Relaxed structures from a DFT study of Be on Zr's site in ZrSiO4 (I41/amd)

They can include metastable forms and reference structures, such as a clean host or a free molecule. Learned potentials proposed many of the starting structures, and made any amorphous part.

A periodic cell (BeO64Si16Zr15, charge -2), relaxed in HSE06 with forces of up to 0.19 eV/Å left:
96
Lattice="6.6226 -6.6226 5.988 6.6226 6.6226 5.988 -6.6226 -6.6226 5.988" pbc="T T T"
O -1.239 -1.707 2.677
O 1.204 -1.702 2.687
Zr 3.288 1.643 3.744
Si -0.024 -1.684 3.75
O 3.306 -2.871 4.151
O 3.272 -0.444 4.153
O -0.049 -2.905 4.815
O -0.047 -0.454 4.807
Zr -0.007 -4.995 5.229
Si 3.27 -1.66 5.255
O -4.512 -4.988 5.655
O -2.09 -4.963 5.661
O 2.079 -4.967 5.666
O 4.502 -4.983 5.654
O 4.535 1.634 5.667
O 2.1 1.654 5.667
O 1.986 -1.678 6.251
O 4.421 -1.634 6.349
Si -3.311 -4.963 6.734
Si 3.3 -4.973 6.737
Si 3.316 1.651 6.743
Zr 6.622 4.964 6.742
Zr -0.022 -1.661 6.752
O 6.637 -3.869 7.113
O 6.747 0.413 7.102
O 6.612 2.833 7.144
O 6.609 -6.293 7.241
O -0.003 -6.179 7.154
O -0.025 -3.757 7.164
O -3.314 -6.18 7.812
O 3.309 -6.196 7.804
O -3.326 -3.752 7.815
O 3.285 -3.776 7.827
O 3.297 0.449 7.821
O 3.317 2.873 7.811
Zr -3.316 -8.281 8.245
Zr 3.299 -8.284 8.238
Si -0.008 -4.97 8.231
Si 6.619 -4.997 8.226
Zr 3.422 -1.659 8.183
Si 6.65 1.599 8.21
O 1.212 -8.241 8.623
O 1.215 -1.643 8.639
O -1.225 -8.207 8.661
O -1.224 -1.641 8.664
O 7.944 -1.649 8.828
O 5.292 -1.664 8.87
O -1.222 -4.987 9.314
O 1.205 -4.965 9.307
O 5.405 -4.971 9.326
O 7.829 -4.992 9.332
O 5.416 1.585 9.271
O 7.846 1.639 9.307
Si 0.006 -8.31 9.731
Zr 3.317 -4.951 9.728
Si 6.626 -1.674 9.727
Si 0.012 -1.622 9.724
Zr 3.288 1.626 9.73
Zr 9.954 1.652 9.735
O 3.315 -7.056 10.138
O 3.254 -9.491 10.169
O 3.259 -2.906 10.195
O 9.983 -2.899 10.18
O 3.271 -0.425 10.189
O 9.974 -0.439 10.18
O 0.012 -9.638 10.581
O 0.105 -7.079 10.809
O 0.002 -2.867 10.79
O 6.638 -2.888 10.846
O 6.635 -0.455 10.845
O 0.003 -0.44 10.837
Si 3.273 -8.258 11.231
Zr 6.615 -4.968 11.233
Zr -0.009 -4.924 11.204
Si 3.299 -1.662 11.228
Si 9.947 -1.668 11.234
Zr -0.002 -11.508 11.291
O 2.094 -4.977 11.644
O 4.523 -4.972 11.657
O 4.476 -8.299 12.312
O 2.039 -8.135 12.29
Be 0.629 -7.449 12.279
O 2.095 -1.668 12.328
O 4.519 -1.663 12.307
O 8.726 -1.667 12.302
O 11.151 -1.676 12.32
Si 3.306 -4.968 12.728
Zr 6.619 -1.659 12.719
O 6.608 -6.177 13.123
O 6.615 -3.749 13.175
O 3.298 -6.177 13.809
O 3.309 -3.748 13.795
Si 6.619 -4.984 14.235
Zr 3.243 -8.274 14.25
O 5.376 -5.025 15.268
O 7.861 -5.031 15.266

A periodic cell (BeO64Si16Zr15, charge -1, net moment 1 μB), relaxed in HSE06 with forces of up to 0.18 eV/Å left:
96
Lattice="6.6226 -6.6226 5.988 6.6226 6.6226 5.988 -6.6226 -6.6226 5.988" pbc="T T T"
O -1.233 -1.707 2.682
O 1.22 -1.703 2.699
Zr 3.29 1.668 3.737
Si -0.016 -1.684 3.753
O 3.311 -2.889 4.173
O 3.262 -0.431 4.169
O -0.023 -2.898 4.828
O -0.02 -0.46 4.82
Zr 0.001 -4.998 5.229
Si 3.191 -1.663 5.198
O 4.503 -4.991 5.65
O -4.51 -4.983 5.651
O -2.091 -4.966 5.655
O 2.083 -4.966 5.67
O 4.54 1.627 5.656
O 2.104 1.653 5.668
O 4.533 -1.62 6.242
O 2.057 -1.677 6.322
Si -3.31 -4.964 6.733
Si 3.306 -4.969 6.736
Si 3.325 1.633 6.736
Zr -0.046 -1.659 6.755
Zr 6.61 4.968 6.755
O 6.609 -3.863 7.112
O 6.746 0.415 7.097
O 6.615 2.837 7.147
O 6.618 -6.288 7.243
O 0.003 -6.178 7.151
O -0.019 -3.749 7.164
O -3.312 -6.18 7.813
O 3.306 -6.18 7.817
O -3.325 -3.75 7.812
O 3.332 -3.738 7.798
O 3.356 0.383 7.768
O 3.322 2.84 7.821
Zr -3.309 -8.281 8.222
Zr 3.297 -8.29 8.234
Si -0.002 -4.967 8.228
Si 6.616 -4.992 8.228
Si 6.653 1.602 8.209
Zr 3.345 -1.672 8.309
O 1.214 -8.251 8.624
O -1.231 -8.2 8.665
O -1.239 -1.638 8.66
O 1.194 -1.642 8.664
O 7.921 -1.646 8.816
O 5.261 -1.667 8.853
O -1.215 -4.985 9.311
O 5.405 -4.977 9.332
O 7.832 -4.98 9.33
O 1.218 -4.944 9.3
O 5.418 1.583 9.271
O 7.851 1.636 9.307
Si 0.006 -8.309 9.729
Zr 3.326 -4.973 9.733
Si 6.602 -1.674 9.717
Si -0.023 -1.617 9.739
Zr 3.299 1.642 9.733
Zr 9.959 1.621 9.733
O 3.322 -7.062 10.134
O 3.262 -9.495 10.165
O 3.233 -2.895 10.193
O 9.974 -2.896 10.177
O 3.243 -0.438 10.186
O 9.964 -0.446 10.179
O -0.011 -9.633 10.589
O 0.12 -7.073 10.804
O -0.017 -2.86 10.8
O 6.621 -2.886 10.839
O 6.617 -0.457 10.839
O -0.014 -0.434 10.845
Si 3.287 -8.262 11.226
Zr 6.621 -4.964 11.234
Zr -0.006 -4.911 11.198
Si 3.284 -1.663 11.246
Si 9.94 -1.67 11.237
Zr -0.001 -11.509 11.293
O 2.098 -4.981 11.642
O 4.522 -4.972 11.653
O 4.489 -8.303 12.307
O 2.055 -8.135 12.286
Be 0.684 -7.413 12.268
O 2.087 -1.668 12.339
O 4.51 -1.663 12.307
O 8.722 -1.672 12.306
O 11.14 -1.677 12.328
Si 3.31 -4.968 12.729
Zr 6.622 -1.659 12.718
O 6.617 -6.183 13.125
O 6.614 -3.751 13.171
O 3.299 -6.18 13.808
O 3.314 -3.748 13.799
Zr 3.223 -8.277 14.247
Si 6.626 -4.985 14.233
O 5.386 -5.031 15.27
O 7.878 -5.039 15.255

A periodic cell (BeO64Si16Zr15, charge +3, net moment 1 μB), relaxed in HSE06 with forces of up to 0.16 eV/Å left:
96
Lattice="6.6226 -6.6226 5.988 6.6226 6.6226 5.988 -6.6226 -6.6226 5.988" pbc="T T T"
O -1.229 -1.457 2.609
O 1.223 -1.468 2.596
Si 0.001 -1.567 3.64
Zr 3.302 1.688 3.736
O 0.005 -3.142 4.109
O 3.266 -2.846 4.145
O 3.327 -0.396 4.141
O 0.032 -0.603 4.913
Si 3.272 -1.611 5.169
Zr 0.008 -5.114 5.325
O -4.505 -4.95 5.655
O 2.091 -4.952 5.688
O -2.067 -4.94 5.679
O 4.532 -4.922 5.665
O 4.597 1.65 5.715
O 2.126 1.657 5.664
O 4.63 -1.588 6.235
O 5.922 -0.978 6.175
O 2.181 -1.679 6.349
Si -3.296 -4.953 6.742
Zr 6.611 5.102 6.737
Si 3.323 -4.93 6.751
Zr -0.002 -1.574 6.845
Si 3.338 1.66 6.757
O 6.612 -6.094 7.136
O 0.029 -3.703 7.091
O 6.759 -3.683 7.143
O -0.024 -6.159 7.22
O 6.619 2.917 7.25
O -3.273 -6.167 7.816
O 3.306 -6.141 7.841
O -3.321 -3.741 7.832
O 3.351 -3.703 7.819
O 3.311 0.422 7.81
O 3.334 2.881 7.83
Zr -3.321 -8.267 8.195
Zr 3.309 -8.25 8.244
Si 0.006 -4.89 8.229
Si 6.657 -4.884 8.228
Zr 3.303 -1.635 8.304
O -1.227 -8.367 8.686
O 1.2 -8.152 8.728
O -1.212 -1.619 8.671
O 1.21 -1.61 8.676
Si 6.626 2.36 8.749
O 5.361 -1.626 8.811
O 7.869 -1.621 8.803
O 7.84 -4.975 9.34
O 1.199 -4.908 9.34
O 5.438 -4.923 9.312
O -1.197 -4.849 9.323
O 5.387 1.508 9.3
O 7.87 1.513 9.302
Si -0.022 -8.364 9.736
Zr 3.34 -4.973 9.732
Si -0.006 -1.586 9.742
Zr 9.934 1.646 9.738
Zr 3.319 1.659 9.739
Si 6.616 -1.662 9.8
O 3.365 -9.48 10.132
O 3.297 -7.051 10.196
O 3.275 -2.878 10.171
O 9.929 -2.856 10.167
O 3.317 -0.448 10.166
O 9.925 -0.434 10.166
O 0.187 -9.516 10.819
O 0.001 -2.788 10.832
O -0.01 -0.398 10.82
O -0.386 -7.086 10.887
O 6.629 -2.891 10.854
O 6.624 -0.487 10.917
Zr -0.002 -11.607 11.223
Si 3.331 -8.295 11.241
Zr 6.631 -4.953 11.239
Zr -0.012 -4.739 11.183
Si 3.312 -1.661 11.245
Si 9.918 -1.644 11.25
O 4.485 -4.956 11.641
O 1.991 -5.039 11.717
Be 0.706 -9.125 12.308
O 2.084 -8.381 12.309
O 4.555 -8.311 12.316
O 4.527 -1.666 12.325
O 2.083 -1.641 12.297
O 8.713 -1.646 12.349
O 11.149 -1.637 12.303
Si 3.268 -4.986 12.736
Zr 6.623 -1.674 12.773
O 6.611 -6.157 13.155
O 6.656 -3.742 13.161
O 3.345 -6.211 13.796
O 3.256 -3.761 13.805
Zr 3.312 -8.272 14.236
Si 6.632 -4.946 14.243
O 7.848 -4.993 15.303
O 5.414 -4.925 15.311

A periodic cell (BeO64Si16Zr15, charge +2), relaxed in DD-RSH-CAM with forces of up to 0.20 eV/Å left:
96
Lattice="6.6226 -6.6226 5.988 6.6226 6.6226 5.988 -6.6226 -6.6226 5.988" pbc="T T T"
O 1.212 -1.462 2.598
O -1.222 -1.447 2.612
Si 0.001 -1.556 3.643
Zr 3.302 1.699 3.737
O 0.002 -3.123 4.097
O 3.269 -2.83 4.137
O 3.316 -0.394 4.127
O 0.036 -0.605 4.914
Si 3.263 -1.599 5.16
Zr 0.006 -5.145 5.325
O 2.1 -4.955 5.698
O -4.499 -4.935 5.659
O -2.075 -4.949 5.688
O 4.528 -4.909 5.675
O 4.603 1.645 5.723
O 2.143 1.658 5.668
O 5.907 -0.99 6.127
O 4.63 -1.556 6.192
O 2.2 -1.668 6.347
Si -3.298 -4.947 6.747
Zr 6.607 5.112 6.741
Si 3.323 -4.925 6.758
Si 3.348 1.66 6.761
Zr -0.012 -1.567 6.874
O 6.614 -6.084 7.141
O 0.025 -3.719 7.096
O 6.768 -3.704 7.124
O -0.021 -6.166 7.213
O 6.615 2.928 7.274
O -3.284 -6.158 7.813
O 3.309 -6.134 7.841
O -3.322 -3.751 7.843
O 3.347 -3.719 7.837
O 3.323 0.444 7.827
O 3.336 2.879 7.826
Zr -3.321 -8.263 8.191
Zr 3.305 -8.247 8.244
Si 0.003 -4.901 8.221
Si 6.659 -4.88 8.229
Zr 3.379 -1.632 8.343
O -1.225 -8.376 8.669
O 1.194 -8.173 8.719
O -1.214 -1.604 8.679
O 1.194 -1.604 8.681
O 5.291 -1.653 8.85
O 7.911 -1.655 8.814
Si 6.625 2.384 8.772
O 7.835 -4.964 9.339
O -1.191 -4.862 9.318
O 1.184 -4.92 9.337
O 5.446 -4.92 9.311
O 5.392 1.542 9.329
O 7.866 1.552 9.331
Si -0.028 -8.379 9.718
Zr 3.335 -4.963 9.733
Si 6.613 -1.669 9.723
Si -0.012 -1.579 9.741
Zr 9.934 1.644 9.747
Zr 3.316 1.655 9.743
O 3.377 -9.474 10.121
O 3.296 -7.059 10.189
O 3.224 -2.882 10.204
O 9.976 -2.86 10.2
O 3.257 -0.438 10.198
O 9.96 -0.421 10.199
O 0.178 -9.516 10.812
O 6.627 -2.88 10.846
O -0.009 -2.779 10.833
O -0.01 -0.399 10.828
O -0.4 -7.106 10.855
O 6.625 -0.499 10.891
Zr -0.001 -11.604 11.222
Si 3.346 -8.299 11.235
Zr 6.632 -4.92 11.24
Zr -0.016 -4.718 11.167
Si 3.288 -1.658 11.253
Si 9.932 -1.639 11.258
O 4.462 -4.96 11.644
O 1.979 -5.031 11.723
Be 0.717 -9.127 12.314
O 2.095 -8.403 12.275
O 4.558 -8.304 12.304
O 4.507 -1.659 12.319
O 2.079 -1.641 12.319
O 8.726 -1.645 12.346
O 11.147 -1.629 12.324
Si 3.252 -4.985 12.74
Zr 6.621 -1.685 12.73
O 6.61 -6.139 13.153
O 6.65 -3.745 13.157
O 3.321 -6.194 13.808
O 3.255 -3.765 13.804
Si 6.628 -4.941 14.241
Zr 3.215 -8.268 14.273
O 7.837 -4.979 15.301
O 5.42 -4.922 15.311

A periodic cell (BeO64Si16Zr15, charge +1, net moment 1 μB), relaxed in DD-RSH-CAM with forces of up to 0.19 eV/Å left:
96
Lattice="6.6226 -6.6226 5.988 6.6226 6.6226 5.988 -6.6226 -6.6226 5.988" pbc="T T T"
O -1.228 -1.442 2.583
O 1.196 -1.445 2.597
Si -0.024 -1.522 3.638
Zr 3.294 1.643 3.753
O -0.031 -3.095 4.09
O 3.217 -2.865 4.117
O 3.261 -0.45 4.153
O -0.082 -0.522 4.865
Si 3.169 -1.673 5.23
Zr -0.002 -5.132 5.336
O -2.082 -4.973 5.7
O 2.089 -4.979 5.698
O -4.507 -4.947 5.669
O 4.517 -4.925 5.681
O 2.135 1.65 5.666
O 4.601 1.621 5.722
O 6.593 -0.665 6.103
O 1.853 -1.742 6.159
O 4.299 -1.655 6.341
Zr 6.623 5.129 6.734
Si -3.305 -4.965 6.756
Si 3.309 -4.954 6.761
Si 3.342 1.647 6.757
Zr -0.03 -1.561 6.859
O 6.606 -6.065 7.136
O -0.022 -3.744 7.102
O 6.766 -3.68 7.128
O -0.01 -6.175 7.225
O 6.609 2.942 7.271
O -3.292 -6.175 7.829
O 3.305 -6.166 7.836
O 3.263 0.453 7.837
O 3.348 2.876 7.806
O -3.311 -3.777 7.858
O 3.285 -3.767 7.853
Zr -3.328 -8.274 8.235
Zr 3.316 -8.269 8.226
Si -0.009 -4.907 8.235
Si 6.651 -4.858 8.227
Zr 3.452 -1.655 8.221
O -1.219 -8.302 8.725
O 1.211 -8.238 8.679
O -1.214 -1.605 8.703
O 1.216 -1.596 8.66
O 7.929 -1.655 8.817
Si 6.607 2.409 8.775
O 5.315 -1.653 8.871
O 7.825 -4.96 9.336
O -1.197 -4.892 9.339
O 1.18 -4.896 9.339
O 5.431 -4.893 9.299
O 5.383 1.553 9.329
O 7.849 1.578 9.333
Si 0.015 -8.376 9.712
Zr 3.32 -4.956 9.732
Si 6.634 -1.667 9.733
Si 0.021 -1.561 9.726
Zr 3.307 1.616 9.744
Zr 9.919 1.646 9.745
O 3.389 -9.496 10.11
O 3.275 -7.078 10.193
O 3.256 -2.908 10.219
O 9.979 -2.886 10.198
O 3.287 -0.435 10.209
O 9.96 -0.433 10.191
O 0.155 -9.474 10.842
O -0.032 -6.997 10.818
O 0.014 -2.761 10.827
O 0.013 -0.383 10.825
O 6.642 -2.879 10.853
O 6.64 -0.489 10.895
Zr -0.009 -11.577 11.236
Si 3.354 -8.327 11.226
Zr 6.614 -4.931 11.236
Zr -0.011 -4.705 11.187
Si 3.309 -1.666 11.244
Si 9.94 -1.655 11.243
O 4.466 -4.974 11.646
O 1.988 -5.018 11.723
Be 0.682 -9.056 12.336
O 2.135 -8.469 12.292
O 4.558 -8.323 12.298
O 4.519 -1.667 12.336
O 8.736 -1.657 12.33
O 2.092 -1.645 12.318
O 11.16 -1.638 12.3
Si 3.259 -4.992 12.74
Zr 6.624 -1.678 12.72
O 6.596 -6.122 13.158
O 6.624 -3.73 13.167
O 3.315 -6.205 13.803
O 3.267 -3.773 13.802
Si 6.616 -4.93 14.246
Zr 3.238 -8.294 14.276
O 5.412 -4.908 15.322
O 7.821 -4.942 15.313

A periodic cell (BeO64Si16Zr15), relaxed in DD-RSH-CAM with forces of up to 0.20 eV/Å left:
96
Lattice="6.6226 -6.6226 5.988 6.6226 6.6226 5.988 -6.6226 -6.6226 5.988" pbc="T T T"
O -1.186 -1.74 2.679
O 1.246 -1.716 2.728
Zr 3.306 1.646 3.748
Si 0.004 -1.692 3.762
O 3.404 -2.844 4.21
O 3.321 -0.435 4.184
O -0.04 -0.489 4.849
O -0.029 -2.871 4.876
Zr -0.001 -4.991 5.241
Si 3.367 -1.624 5.273
O 4.512 -4.975 5.64
O -4.489 -4.977 5.661
O -2.087 -4.947 5.684
O 2.099 -4.919 5.65
O 2.118 1.648 5.67
O 4.54 1.626 5.652
O 2.128 -1.675 6.332
O 4.548 -1.487 6.371
Si 3.316 -4.94 6.716
Zr 0.063 -1.671 6.732
Si 3.333 1.642 6.737
Si -3.299 -4.958 6.755
Zr 6.67 4.957 6.766
O 0.049 -6.179 7.145
O 6.633 -3.909 7.113
O 6.457 0.43 7.143
O 6.656 2.831 7.145
O -0.016 -3.756 7.19
Be 5.722 -0.936 7.226
O 6.646 -6.311 7.26
O -3.295 -6.182 7.824
O 3.315 -6.154 7.769
O 3.341 -3.732 7.806
O 3.34 0.436 7.824
O 3.352 2.854 7.796
O -3.32 -3.772 7.86
Zr 3.357 -8.283 8.172
Si 0.028 -4.988 8.236
Si 6.643 -5.018 8.238
Si 6.595 1.634 8.238
Zr -3.278 -8.272 8.276
Zr 3.284 -1.655 8.294
O 1.259 -8.375 8.53
O -1.169 -1.653 8.612
O -1.151 -8.16 8.701
O 1.225 -1.659 8.661
O 5.45 -1.522 8.654
O 7.996 -1.661 8.792
O 5.429 -4.991 9.327
O 7.837 -5.007 9.349
O 1.24 -4.944 9.306
O 7.816 1.627 9.297
O 5.401 1.669 9.325
O -1.148 -5.071 9.354
Si 0.109 -8.464 9.654
Zr 3.349 -4.948 9.705
Si 6.695 -1.653 9.701
Si 0.006 -1.644 9.732
Zr 3.281 1.662 9.738
Zr 9.968 1.66 9.729
O 3.361 -7.027 10.013
O 3.189 -9.461 10.102
O 3.348 -2.852 10.167
O 10.06 -2.885 10.195
O 3.314 -0.449 10.177
O 10.037 -0.439 10.192
O -0.022 -9.729 10.537
O 0.575 -7.254 10.767
O 0.01 -2.884 10.784
O 6.597 -2.866 10.782
O 0.016 -0.475 10.833
O 6.646 -0.46 10.814
Si 3.066 -8.185 11.071
Zr 6.622 -4.976 11.224
Zr 0.035 -4.904 11.232
Si 10.002 -1.66 11.239
Zr 0.003 -11.562 11.297
Si 3.34 -1.651 11.258
O 1.513 -7.867 11.653
O 2.101 -4.966 11.663
O 4.512 -4.988 11.658
O 2.135 -1.681 12.332
O 4.546 -1.65 12.335
O 8.765 -1.665 12.261
O 11.19 -1.671 12.329
O 3.998 -8.271 12.352
Si 3.31 -4.971 12.745
Zr 6.653 -1.666 12.689
O 6.631 -6.211 13.112
O 6.605 -3.788 13.141
O 3.252 -6.171 13.825
O 3.338 -3.749 13.816
Si 6.623 -5.013 14.217
Zr 3.313 -8.271 14.348
O 5.384 -5.083 15.237
O 7.867 -5.066 15.239

A periodic cell (BeO64Si16Zr15, charge -1, net moment 1 μB), relaxed in DD-RSH-CAM with forces of up to 0.17 eV/Å left:
96
Lattice="6.6226 -6.6226 5.988 6.6226 6.6226 5.988 -6.6226 -6.6226 5.988" pbc="T T T"
O -1.185 -1.703 2.675
O 1.241 -1.704 2.675
Si 0.03 -1.678 3.744
Zr 3.318 1.677 3.733
O 3.388 -2.851 4.213
O 3.326 -0.439 4.164
O 0.051 -2.886 4.811
O 0.045 -0.452 4.797
Zr 0.005 -4.973 5.245
Si 3.355 -1.62 5.268
O -4.5 -5.014 5.65
O -2.091 -4.974 5.666
O 2.103 -4.962 5.658
O 4.518 -5.005 5.658
O 4.512 1.642 5.658
O 2.096 1.651 5.661
O 2.13 -1.661 6.331
O 4.533 -1.509 6.38
Si -3.302 -4.987 6.737
Si 3.314 -4.968 6.731
Zr -0.002 -1.656 6.731
Si 3.304 1.651 6.733
Zr 6.628 4.9 6.743
O 6.613 -3.929 7.048
O 0.02 -3.761 7.148
O 6.643 -6.303 7.203
O 0.01 -6.174 7.16
Be 5.727 -0.954 7.213
O 6.455 0.412 7.179
O 6.647 2.814 7.158
O -3.31 -6.202 7.803
O 3.313 -6.177 7.803
O -3.293 -3.792 7.816
O 3.328 -3.755 7.802
O 3.308 0.451 7.827
O 3.312 2.86 7.803
Zr -3.304 -8.287 8.241
Zr 3.336 -8.288 8.222
Si 0.013 -4.959 8.23
Si 6.631 -5.016 8.208
Si 6.601 1.625 8.246
Zr 3.252 -1.675 8.264
O -1.196 -8.272 8.605
O 1.236 -8.255 8.603
O -1.218 -1.668 8.628
O 1.197 -1.669 8.674
O 5.421 -1.533 8.654
O 7.973 -1.642 8.867
O 5.421 -5.003 9.298
O 7.832 -4.98 9.304
O -1.202 -4.946 9.293
O 1.233 -4.938 9.29
O 7.831 1.605 9.296
O 5.406 1.667 9.331
Si 0.02 -8.147 9.648
Zr 3.324 -4.992 9.725
Si -0.042 -1.684 9.725
Si 6.655 -1.644 9.718
Zr 9.956 1.632 9.74
Zr 3.304 1.66 9.738
O 3.326 -9.493 10.123
O 3.353 -7.079 10.118
O 3.319 -2.874 10.147
O 9.991 -2.896 10.177
O 3.288 -0.462 10.155
O 10.006 -0.423 10.182
O -0.048 -9.548 10.574
O 0.002 -6.978 10.675
O -0.018 -2.893 10.801
O 6.556 -2.868 10.787
O -0.017 -0.491 10.821
O 6.594 -0.449 10.831
Si 3.363 -8.284 11.217
Zr -0.004 -5.014 11.214
Zr 6.625 -4.97 11.208
Si 3.308 -1.669 11.23
Si 9.955 -1.662 11.209
Zr 0.006 -11.682 11.312
O 4.519 -4.967 11.643
O 2.103 -4.985 11.658
O 4.64 -8.287 12.211
O 2.239 -8.283 12.324
O 2.098 -1.688 12.299
O 4.512 -1.661 12.302
O 8.732 -1.663 12.271
O 11.146 -1.676 12.32
Si 3.316 -4.967 12.729
Zr 6.628 -1.661 12.68
O 6.63 -6.17 13.146
O 6.637 -3.757 13.139
O 3.353 -6.157 13.816
O 3.314 -3.754 13.806
Zr 3.211 -8.289 14.148
Si 6.637 -4.961 14.225
O 7.848 -4.971 15.296
O 5.438 -4.925 15.313

A periodic cell (BeO64Si16Zr15, charge -2), relaxed in DD-RSH-CAM with forces of up to 0.18 eV/Å left:
96
Lattice="6.6226 -6.6226 5.988 6.6226 6.6226 5.988 -6.6226 -6.6226 5.988" pbc="T T T"
O -1.237 -1.713 2.679
O 1.196 -1.708 2.69
Si -0.028 -1.69 3.749
Zr 3.289 1.645 3.744
O 3.291 -2.864 4.149
O 3.262 -0.452 4.151
O -0.055 -2.907 4.809
O -0.053 -0.467 4.805
Zr -0.004 -4.997 5.231
Si 3.247 -1.66 5.25
O -4.505 -4.982 5.653
O -2.097 -4.963 5.661
O 2.086 -4.965 5.67
O 4.494 -4.98 5.654
O 4.528 1.636 5.668
O 2.109 1.651 5.669
O 1.966 -1.677 6.232
O 4.38 -1.634 6.351
Si -3.312 -4.962 6.733
Si 3.301 -4.972 6.738
Si 3.317 1.65 6.743
Zr 6.621 4.964 6.742
Zr -0.026 -1.662 6.755
O 6.637 -3.908 7.118
O 6.768 0.437 7.087
O 6.613 2.831 7.147
O -0.003 -6.174 7.159
O -0.027 -3.765 7.163
O 6.611 -6.308 7.261
O -3.313 -6.169 7.811
O 3.308 -6.188 7.802
O -3.33 -3.757 7.812
O 3.292 -3.782 7.828
O 3.302 0.455 7.822
O 3.317 2.864 7.811
Zr -3.319 -8.281 8.244
Zr 3.299 -8.285 8.231
Si -0.009 -4.97 8.23
Si 6.619 -5.018 8.237
Zr 3.429 -1.659 8.18
Si 6.655 1.604 8.208
O 1.202 -8.25 8.624
O 1.206 -1.643 8.641
O -1.216 -8.214 8.665
O -1.22 -1.641 8.668
O 7.938 -1.645 8.839
O 5.298 -1.66 8.877
O -1.214 -4.984 9.312
O 1.198 -4.957 9.306
O 5.411 -4.984 9.33
O 7.825 -5.004 9.336
O 5.427 1.579 9.265
O 7.843 1.635 9.303
Si 0.007 -8.314 9.733
Zr 3.32 -4.946 9.727
Si 6.624 -1.676 9.735
Si 0.01 -1.619 9.723
Zr 3.285 1.623 9.729
Zr 9.956 1.652 9.738
O 3.319 -7.061 10.136
O 3.257 -9.479 10.171
O 3.265 -2.896 10.197
O 9.976 -2.892 10.18
O 3.271 -0.431 10.193
O 9.973 -0.446 10.179
O 0.015 -9.635 10.583
O 0.118 -7.083 10.803
O 0.002 -2.858 10.788
O 6.637 -2.885 10.847
O 6.634 -0.464 10.849
O 0.003 -0.445 10.834
Si 3.284 -8.252 11.229
Zr 6.614 -4.975 11.234
Zr -0.012 -4.91 11.197
Si 3.301 -1.661 11.231
Si 9.945 -1.668 11.232
Zr -0.003 -11.502 11.296
O 2.104 -4.975 11.642
O 4.517 -4.974 11.66
O 4.474 -8.299 12.31
O 2.06 -8.113 12.288
Be 0.671 -7.408 12.26
O 2.103 -1.669 12.327
O 4.512 -1.66 12.311
O 8.733 -1.666 12.301
O 11.143 -1.677 12.315
Si 3.307 -4.966 12.728
Zr 6.619 -1.661 12.719
O 6.608 -6.169 13.124
O 6.617 -3.76 13.172
O 3.295 -6.166 13.81
O 3.309 -3.755 13.795
Si 6.619 -4.984 14.234
Zr 3.242 -8.273 14.255
O 5.384 -5.02 15.266
O 7.855 -5.028 15.263

A periodic cell (BeO64Si16Zr15, charge -1, net moment 1 μB), relaxed in DD-RSH-CAM with forces of up to 0.17 eV/Å left:
96
Lattice="6.6226 -6.6226 5.988 6.6226 6.6226 5.988 -6.6226 -6.6226 5.988" pbc="T T T"
O -1.23 -1.71 2.686
O 1.209 -1.707 2.702
Zr 3.289 1.67 3.737
Si -0.019 -1.689 3.755
O 3.29 -2.879 4.167
O 3.248 -0.441 4.163
O -0.024 -2.897 4.826
O -0.022 -0.473 4.822
Zr 0 -5.004 5.23
Si 3.17 -1.662 5.189
O 4.495 -4.977 5.649
O -4.502 -4.977 5.65
O -2.099 -4.963 5.656
O 2.087 -4.963 5.673
O 2.113 1.65 5.671
O 4.531 1.623 5.66
O 4.511 -1.62 6.229
O 2.05 -1.675 6.311
Si -3.31 -4.961 6.733
Si 3.305 -4.963 6.736
Si 3.325 1.632 6.74
Zr -0.05 -1.664 6.761
Zr 6.611 4.963 6.751
O 6.614 -3.9 7.114
O 6.766 0.435 7.085
O 6.615 2.832 7.149
O 0.001 -6.172 7.157
O -0.021 -3.759 7.164
O 6.618 -6.305 7.263
O -3.311 -6.17 7.811
O 3.306 -6.167 7.815
O -3.33 -3.753 7.81
O 3.332 -3.74 7.798
O 3.35 0.394 7.777
O 3.32 2.833 7.824
Zr -3.312 -8.28 8.215
Zr 3.297 -8.287 8.229
Si -0.003 -4.966 8.23
Si 6.617 -5.012 8.235
Si 6.658 1.604 8.208
Zr 3.346 -1.667 8.32
O 1.204 -8.259 8.623
O -1.22 -8.209 8.665
O -1.231 -1.639 8.662
O 1.19 -1.643 8.665
O 7.919 -1.645 8.827
O 5.267 -1.665 8.862
O -1.211 -4.981 9.311
O 5.413 -4.989 9.334
O 7.824 -4.991 9.334
O 1.21 -4.941 9.3
O 5.429 1.58 9.267
O 7.845 1.632 9.306
Si 0.008 -8.312 9.731
Zr 3.325 -4.969 9.732
Si 6.603 -1.676 9.723
Si -0.02 -1.616 9.737
Zr 3.297 1.643 9.736
Zr 9.959 1.622 9.733
O 3.326 -7.066 10.131
O 3.264 -9.482 10.166
O 3.238 -2.884 10.192
O 9.97 -2.89 10.181
O 9.965 -0.451 10.181
O 3.244 -0.444 10.187
O -0.003 -9.633 10.584
O 0.131 -7.079 10.799
O -0.018 -2.854 10.795
O 6.621 -2.881 10.84
O 6.617 -0.469 10.842
O -0.015 -0.444 10.843
Si 3.295 -8.256 11.224
Zr 6.621 -4.966 11.235
Zr -0.006 -4.904 11.195
Si 3.285 -1.661 11.246
Si 9.938 -1.669 11.238
Zr 0.001 -11.511 11.292
O 2.11 -4.98 11.639
O 4.516 -4.975 11.655
O 4.487 -8.302 12.303
O 2.075 -8.112 12.285
Be 0.714 -7.381 12.251
O 2.096 -1.669 12.338
O 4.501 -1.661 12.309
O 8.728 -1.669 12.307
O 11.131 -1.678 12.328
Si 3.31 -4.967 12.729
Zr 6.621 -1.661 12.715
O 6.615 -6.177 13.126
O 6.616 -3.763 13.17
O 3.298 -6.171 13.809
O 3.314 -3.754 13.796
Si 6.626 -4.988 14.234
Zr 3.225 -8.274 14.256
O 5.39 -5.027 15.266
O 7.873 -5.036 15.251
